Computed values

Calculations on Ba5Ge2S19Zr5 in P21/m, No. 11 with HSE yield a calculated minimum vertical gap between the valence and conduction bands of 1.86 eV. Calculations on Cl3CsHg in Pmm2, No. 25 with HSE yield a calculated minimum vertical gap between the valence and conduction bands of 3.90 eV. Calculations on Cl2MoO2 in Cc, No. 9 with HSE yield a calculated minimum vertical gap between the valence and conduction bands of 3.25 eV. Calculations on BaCdTe2 in Pnma, No. 62 with HSE yield a calculated minimum vertical gap between the valence and conduction bands of 1.96 eV. Calculations on CdGe2O6Zn in R-3, No. 148 with HSE yield a calculated minimum vertical gap between the valence and conduction bands of 4.03 eV and a mass density of 6.57 g/cm³. Calculations on BiIO4 in Pca21, No. 29 with HSE yield a calculated minimum vertical gap between the valence and conduction bands of 3.92 eV and a calculated band gap with SOC of 3.37 eV. In the lab, it shows an optical gap of 3.13 eV (orthorhombic, powder, indirect, Tauc plot, UV-vis diffuse reflectance). With HSE, we obtain for BGaO4Sn in Pmc21, No. 26 a calculated minimum vertical gap between the valence and conduction bands of 3.83 eV. Calculations on AgHS in R3m, No. 160 with HSE yield a calculated minimum vertical gap between the valence and conduction bands of 1.76 eV. Calculations on BCsLi2N2 in I4/mmm, No. 139 with GGA-PBEsol yield a calculated minimum vertical gap between the valence and conduction bands of 2.81 eV. With r²SCAN, we obtain for BrNZn2 in I-42d, No. 122 a calculated minimum vertical gap between the valence and conduction bands of 2.14 eV. In experiments on BrNZn2 (Pna21), the band gap is 3.28 eV. Calculations on AcBa2ClN2 in P-3m1, No. 164 with HSE yield a calculated minimum vertical gap between the valence and conduction bands of 1.40 eV and a calculated band gap with SOC of 1.27 eV. Calculations on Si12O23 in C2 with r²SCAN yield a calculated minimum vertical gap between the valence and conduction bands of 4.69 eV. With HSE, we obtain for AsNaZn in Pnma, No. 62 a calculated minimum vertical gap between the valence and conduction bands of 1.22 eV. Calculations on SeSn in I4mm, No. 107 with r2SCAN+rVV10 yield a calculated minimum vertical gap between the valence and conduction bands of 0.32 eV. Experimentally, SeSn (orthorhombic layered Pmcn, Pnma) has a smallest direct gap of 1.05 eV (300 K, polarised white-light reflection/transmission). With HSE, we obtain for VO2F in P1 a calculated minimum vertical gap between the valence and conduction bands of 3.17 eV. With HSE, we obtain for LaP3Zn3 in P63/mmc, No. 194 a calculated minimum vertical gap between the valence and conduction bands of 1.77 eV.